According to HSE06, Cu₂MgRh [I4/mmm] (remark: without LO-TO splitting) has a highest optical phonon frequency at Γ of 288 cm-1.
At the MACE-MPA-0 (machine-learned potential) level, PtRh₂ [Immm] (remark: without LO-TO splitting) shows a highest optical phonon frequency at Γ of 174 cm-1.
According to PBEsol, ordered Mg₀.₅Cd₀.₅SnPAs [P1] (remark: without LO-TO splitting) has a highest optical phonon frequency at Γ of 352 cm-1.
At the PBEsol level, As₂LiTi₆ [P-62m] (remark: without LO-TO splitting) shows a highest optical phonon frequency at Γ of 594 cm-1.
At the PET-MAD-S 1.6 (machine-learned potential) level, PS₂Se₂Tl [P1] (remark: without LO-TO splitting) shows a highest optical phonon frequency at Γ of 526 cm-1.
At the HSE06 level, SiTi [P4/mmm] (remark: without LO-TO splitting) shows a highest optical phonon frequency at Γ of 367 cm-1.
According to HISS, CdRh2In [Fm-3m] (remark: without LO-TO splitting) has a highest optical phonon frequency at Γ of 195 cm-1.
According to PBEsol, PtTa₄ [Fmmm] (remark: without LO-TO splitting) has a highest optical phonon frequency at Γ of 175 cm-1.
According to r2SCAN, Au2CdZn3AlGaS8 [P1] (remark: without LO-TO splitting) has a highest optical phonon frequency at Γ of 453 cm-1.
According to HSE06, CoNb₂ [I4/mcm] (-3% biaxial strain in the (110) plane) (remark: without LO-TO splitting) has a highest optical phonon frequency at Γ of 353 cm-1.
At the PET-MAD-S 1.6 (machine-learned potential) level, TiNb3C2N2 [I4/mmm] (remark: without LO-TO splitting) shows a highest optical phonon frequency at Γ of 577 cm-1.
At the PET-OMAD-S (machine-learned potential) level, CuGe₂Ta [P4/mmm] (remark: without LO-TO splitting) shows a highest optical phonon frequency at Γ of 224 cm-1.
At the PET-OMat-S (machine-learned potential) level, Hf₅In [P-62m] (remark: without LO-TO splitting) shows a highest optical phonon frequency at Γ of 149 cm-1.
At the MACE-MPA-0 (machine-learned potential) level, ordered Mg₀.₄Cd₀.₂Zn₀.₄Se [I-4m2] (remark: without LO-TO splitting) shows a highest optical phonon frequency at Γ of 315 cm-1.
According to r2SCAN, ordered SrLuCuSe₁.₅S₁.₅ [Cm] (+3% uniaxial strain along [010]) (remark: without LO-TO splitting) has a highest optical phonon frequency at Γ of 288 cm-1.
According to PBEsol, ordered In₀.₂Ga₀.₈As₀.₄Sb₀.₆ [Imm2] (+1% biaxial strain in the (001) plane) (remark: without LO-TO splitting) has a highest optical phonon frequency at Γ of 243 cm-1.
At the PET-OMAD-S (machine-learned potential) level, In2Ga2PAs3 [R3m] (+3% biaxial strain in the (10-10) plane, other dimensions held) (remark: without LO-TO splitting) shows a highest optical phonon frequency at Γ of 296 cm-1.
According to MACE-MPA-0 (machine-learned potential), Zr2TiAuN [P4/mmm] (remark: without LO-TO splitting) has a highest optical phonon frequency at Γ of 387 cm-1.
According to r²SCAN+rVV10, F₂NiS₆ [C2/m] (remark: without LO-TO splitting) has a highest optical phonon frequency at Γ of 628 cm-1.
At the LDA level, AsClSe [C2/m] (at 4 GPa) (remark: without LO-TO splitting) shows a highest optical phonon frequency at Γ of 300 cm-1.
According to PBEsol, Br₆GaGeRb [P312] (on the lattice of RbScGeBr6) (remark: without LO-TO splitting) has a highest optical phonon frequency at Γ of 204 cm-1.
At the HSE06+D3 level, As₂S₆Ti [R3] (+0.75% biaxial strain in the (0001) plane) (remark: without LO-TO splitting) shows a highest optical phonon frequency at Γ of 423 cm-1.
According to r2SCAN, ordered In₀.₇₅Al₀.₂₅As₀.₇₅Sb₀.₂₅ [Pm] (remark: without LO-TO splitting) has a highest optical phonon frequency at Γ of 324 cm-1.
According to PBEsol, As₂Cd [Pna2₁] (remark: without LO-TO splitting) has a highest optical phonon frequency at Γ of 259 cm-1.
According to SevenNet-0 (machine-learned potential), NbNi2In [P4/mmm] (remark: without LO-TO splitting) has a highest optical phonon frequency at Γ of 250 cm-1.
At the r2SCAN level, ordered PtS₀.₅Se₀.₅ [P-4m2] (-3% uniaxial strain along [110], other dimensions held) (remark: without LO-TO splitting) shows a highest optical phonon frequency at Γ of 444 cm-1.
According to HSE06+D3, AlCl₂I [C2/m] (on the lattice of GaCl2I) (remark: without LO-TO splitting) has a highest optical phonon frequency at Γ of 553 cm-1.
According to MACE-MPA-0 (machine-learned potential), chalcopyrite CdGeP₂ (-1% biaxial strain in the (110) plane) (remark: without LO-TO splitting) has a highest optical phonon frequency at Γ of 330 cm-1.
At the LDA level, Zr2S3Te [P3m1] (remark: without LO-TO splitting) shows a highest optical phonon frequency at Γ of 337 cm-1.
According to PBEsol, Nb₂ScSi [P4/mmm] (on the lattice of ScNb2Al) (remark: without LO-TO splitting) has a highest optical phonon frequency at Γ of 317 cm-1.
In experiments on KN3 (I4/mcm), the highest zone-centre phonon is 2030 cm⁻¹ (powder, IR spectroscopy). According to PET-OMAD-S (machine-learned potential), KN₃ [R-3m] (remark: without LO-TO splitting) has a highest optical phonon frequency at Γ of 2140 cm-1.
At the PET-OMAD-S (machine-learned potential) level, Al3N2P [I-4m2] (remark: without LO-TO splitting) shows a highest optical phonon frequency at Γ of 635 cm-1.